DFT-PBEsol run on Sc6S2OSe6 in Imm2 (remark: doubtful) finished: electron effective mass m* = 1.54 m₀
DFT-PBEsol run on Ga4B4As6BiSb in Pm finished: V/N = 19 A^3/atom
optPBE-vdW run on TlUF6 in R-3 finished: net magnetic moment μ = 0.1 μ_B/atom
MACE-MPA-0 (machine-learned potential) run on CsTiI3 in P6_3/mmc finished: V/N = 41 A^3/atom
AM05 run on Ti6CrAl5 in P2/m (remark: doubtful: it includes the strain energy of another functional's geometry) finished: formation energy from the elements = -0.3 eV atom⁻¹
rev-vdW-DF2 run on MoReS3Se in P3m1, pressure: 4 GPa finished: change in cell volume = -7.088 %
DFT-PBEsol run on TiTa2MoO6 in R3 finished: V/N = 11 A^3/atom
MACE-MPA-0 (machine-learned potential) run on Mn2Fe5Pt in Imm2 (remark: not the ground state) finished: V/N = 12 A^3/atom
DFT-PBEsol run on Mn4Pt2CuAg in C222, (001) in-plane biaxial strain of +1% finished: longest Ag bond length in the first coordination shell = 2.740 angstrom, out-of-plane strain normal to (001) = -0.539 %
PET-OMat-S (machine-learned potential) run on TiCo4Ge6 in I-42m finished: elastic constant C44 = 53.54 GPa, Hill-averaged Poisson ratio = 0.301, speed of sound (longitudinal, polycrystalline) = 5.489 km s⁻¹, transverse acoustic velocity v_T in polycrystalline form = 2.929 km s⁻¹, Debye temperature Θ_D from the average sound velocity = 397.1 K
vdW-DF run on SrHg2InBi in C2/m, +2% biaxial strain in the (010) plane, other dimensions held finished: energy relative to the unstrained structure = 5.236 meV/atom, avg. in-plane stress (+ = tension) = 1.196 GPa
rVV10 run on SnReS2Se2 in C2/m (remark: doubtful: it relaxed to a cell whose proportions differ from the given one's by over 8%) finished: calculated E_g = 0.0 eV
r2SCAN+SOC run on PtAl4Sn in P4/mmm finished: V/N = 20 A^3/atom
MVS run on HgB2C8N8 in P-3m1 finished: electron effective mass m* = 1.22 m₀
DFT-PBEsol run on La2TaN3O in Immm finished: lowest zone-center optical phonon frequency (negative if imaginary) = -293.5 cm⁻¹
r2SCAN+rVV10 run on rock-salt GaN, +1.5% biaxial strain parallel to (110), zero out-of-plane strain finished: calculated lowest direct band-gap energy E_dir = 2.975 eV [experiment: unstrained GaN (wurtzite, P63mc): band gap = 3.5 eV]
DFT-PBEsol run on Ru3RhCo6 in P3m1, +1.5% uniaxial strain along [1-100] finished: mean lateral strain ε_lat = -0.499 %
DFT-r2SCAN run on MgY2Ag in Fm-3m finished: volumetric mass density = 5.017 g cm⁻³, nearest-neighbor distance averaged over all atoms = 3.218 angstrom, cell length a = 7.431 angstrom, closest interatomic contact involving silver = 3.218 angstrom
DFT-PBEsol run on La6BiSbS6 in Cm finished: V/N = 33 A^3/atom
optB88-vdW run on LiNbOsSn in F-43m finished: bulk modulus B = 168 GPa
DFT-PBEsol run on Sr2Pd3ZnGa4 in P-4m2 finished: elastic constant C33 = 104.4 GPa, elastic constant C44 = 24.70 GPa, Hill-averaged Poisson ratio = 0.389, speed of sound (longitudinal, polycrystalline) = 3.914 km s⁻¹, transverse acoustic velocity v_T in polycrystalline form = 1.670 km s⁻¹, Debye temperature Θ_D from the average sound velocity = 208.5 K
MACE-MPA-0 (machine-learned potential) run on Rb2MgMnF6 in P4/mmm, +1.5% biaxial strain in the (001) plane, other dimensions held (remark: not the ground state) finished: energy relative to the unstrained structure = 2.911 meV/atom, avg. in-plane stress (+ = tension) = 1.953 GPa
DFT-HSE06 run on Hf2TiMoO8 in C2/m finished: net magnetic moment μ = 0.2 μ_B/atom
DFT-r2SCAN run on Rb2H4AsPO8 in C2 (remark: doubtful) finished: direction-averaged hole mass m_h (harmonic mean) = 6.088 m₀
HISS run on Al3B3P4As2 in P3m1 finished: calculated E_g = 1.2 eV
DFT-PBEsol run on Cs2MgGe in Cmcm finished: bulk modulus B = 12 GPa
GW (G0W0@r2SCAN) run on GaBN2 in P-6m2, at 1 GPa finished: calculated lowest direct band-gap energy E_dir = 3.399 eV
HSE12s run on Ir2Pb5 in C2/c finished: V/N = 24 A^3/atom
DFT-HSE06 run on PtMn8 in I4/mmm finished: calculated E_g = 0.0 eV
DD-r2SCANH run on Zn2Cd3SSe4 in Imm2 finished: calculated E_g = 2.1 eV
DFT-PBEsol run on Mn2Co3GaS8 in R-3m (remark: not the ground state; without LO-TO splitting) finished: highest phonon wavenumber at q = 0 (without LO–TO splitting) = 367 cm⁻¹
DFT-r2SCAN run on TiCo2NiAl2 in Amm2 finished: cell length a = 2.880 angstrom, length of lattice vector b = 4.073 angstrom, length of lattice vector c = 12.25 angstrom, volumetric mass density = 6.434 g cm⁻³, nearest-neighbor distance averaged over all atoms = 2.473 angstrom